First-principles data

When LuCuS2 (P3m1, no. 156) is calculated with PET-MAD-S 1.6 (machine-learned potential), the orientation-averaged phonon thermal conductivity at 300 K is 5.064 W m-1 K-1, the lattice thermal conductivity perpendicular to the c axis at 300 K is 5.737 W m-1 K-1, the c-axis lattice thermal conductivity at 300 K is 3.717 W m-1 K-1 and the isotopically pure lattice thermal conductivity κ_pure at 300 K, averaged over x, y and z is 5.082 W m-1 K-1.

We ran BLYP+D3 on fluorite CdF2 and found that its electron effective mass m* is 0.38 mₑ. Experiment gives it an electron mass of 0.4 m_e.

When half-Heusler TiNiGe (F-43m, no. 216) (at 3 GPa) is calculated with DFT-PBEsol, the unit-cell parameter a is 5.558 angstrom, the ρ is 6.931 g/cc, the mean nearest-neighbor separation is 2.407 angstrom, the shortest center-to-vertex distance in the Ge coordination polyhedron is 2.407 angstrom, the largest Ge–ligand distance in the first coordination shell is 2.407 angstrom and the ΔV/V is -1.774 %. Experiment gives TiNiGe (NiTiSi type, Pnma) at ambient pressure a density of 7.11 g/cm³ (293 K, X-ray density, X-ray diffraction).

When NbPt2 (Immm, no. 71) is calculated with PET-OMAD-S (machine-learned potential) (remark: without LO-TO splitting), the highest Γ-point phonon frequency is 198 1/cm.

We ran DFT-PBEsol on Au (Fm-3m, no. 225) (at 2 GPa) and found that its near-Fermi-level density of states (DOS, window half-width ≈ 0.2 eV) is 0.282 states/eV per atom, its Fermi-surface average of v_F is 13.39 10⁵ m/s, its Drude plasma energy ħω_p averaged over directions is 8.989 eV and its orientation-averaged ρλ product is 8.289 10⁻¹⁶ Ω m². When Au (Fm-3m) at ambient pressure is measured, the plasma energy is 9.02 eV (Drude fit to measurements, epsilon infinity taken as 1).

We ran DFT-r2SCAN on wurtzite MgS and found that its theoretical E_gap is 4.1 eV.

We ran DFT-PBE on VZrTiN3 (I4mm, no. 107) and found that its mean atomic volume is 10 Å³/atom.

When Mo2CAl (P-6m2, no. 187) is calculated with SevenNet-l3i5 (machine-learned potential), the isotropic shear modulus μ (Hill approximation) is 74.38 GPa, the Young's modulus (Voigt–Reuss–Hill average) is 200.4 GPa, the elastic modulus C11 is 324.4 GPa, the elastic modulus C12 is 162.6 GPa, the elastic modulus C13 is 149.1 GPa and the elastic modulus C33 is 408.9 GPa.

We ran DFT-r2SCAN on alpha-LaC2 (+1.2% biaxial strain in the (001) plane) and found that its product of resistivity and electron mean free path in the ab plane is 15.57 10⁻¹⁶ Ω m², its (ρλ)_c is 9.544 10⁻¹⁶ Ω m², its elastic strain energy is 3.156 meV/atom and its avg. in-plane stress (+ = tension) is 2.414 GPa.

When rock-salt NaCl (Fm-3m) (-0.75% biaxial strain in the (001) plane) is calculated with DFT-PBEsol (remark: doubtful; without LO-TO splitting), the highest Γ-point phonon frequency is 182 1/cm. In the lab, NaCl (Fm-3m) shows a highest zone-centre phonon of 164 cm⁻¹ (film, far-infrared transmission).

When B2 CoAl (Pm-3m, no. 221) (+1.5% uniaxial strain along [110]) is calculated with DFT-r2SCAN (remark: without LO-TO splitting), the highest Γ-point phonon frequency is 354 1/cm.

We ran DFT-PBEsol on ScAlN2 (P-4m2, no. 115) (-0.8% biaxial strain in the (001) plane) and found that its mean atomic volume is 12 Å³/atom.

When ScAuGe (P63mc, no. 186) (at 5 GPa) is calculated with DFT-r2SCAN (remark: doubtful), the near-Fermi-level density of states (DOS, window half-width ≈ 0.2 eV) is 0.139 states/eV per atom.

When α-NiS (at 5 GPa) is calculated with DFT-r2SCAN, the product of resistivity and electron mean free path in the ab plane is 15.49 10⁻¹⁶ Ω m² and the (ρλ)_c is 7.296 10⁻¹⁶ Ω m².

When NaCl-type YS (+2% uniaxial strain along [110]) is calculated with PET-OMat-S (machine-learned potential), the elastic strain energy is 0.876 meV/atom and the uniaxial stress (tension positive) is 0.795 GPa.

When wurtzite GaN (P63mc, no. 186) (-1% biaxial strain in the (0001) plane) is calculated with HSE06@PBE, the theoretical direct gap E_g,dir is 3.261 eV. Experiment gives unstrained GaN (P63mc) a band gap of 3.4 eV (bulk).